DFT (PBE) run on InGaO3 (R3c), +3% biaxial strain in the (11-20) plane finished: mean atomic volume = 11.9 Å^3/atom; vs measured: unstrained InGaO3 (P63/mmc): volume = 11.42 Å³/atom (diffraction)
AM05 run on InAlPSb (R3m) (remark: doubtful: it includes the strain energy of another functional's geometry) finished: formation energy from the elements = -0.11 eV atom⁻¹
DFT (PBEsol) run on Ba2NiWO6 (Fm-3m) finished: mean atomic volume = 12.8 Å^3/atom; vs measured: volume = 13.11 Å³/atom (diffraction)
DFT (PBE) run on Hf3V2N5 (hafnium vanadium nitride) (Immm) finished: mean atomic volume = 10.8 Å^3/atom
DFT (PBE) run on intermetallic Fe2CoPd (Pmmm) finished: N(E) within ~0.2 eV of EF = 0.986 states/eV per atom, average Fermi velocity = 2.905 10⁵ m/s, spin polarization near the Fermi level = -69.54 %, largest on-site spin moment = 2.728 Bohr magnetons
SevenNet-l3i5 (machine-learned potential) run on 4H-ZnS (P63mc) finished: mean atomic volume = 20.3 Å^3/atom; vs measured: volume = 19.81 Å³/atom (4-layer polytype, diffraction)
DFT (PBEsol) run on fluorite CdF2 (Fm-3m) finished: formation energy from the elements = -2.17 eV atom⁻¹; vs measured: formation enthalpy = -689.7 kJ/mol, or -2.383 eV/atom (fluorite (C1), 298 K)
MACE-MPA-0 (machine-learned potential) run on TbZn2Ga (Fm-3m) finished: formation energy from the elements = -0.30 eV atom⁻¹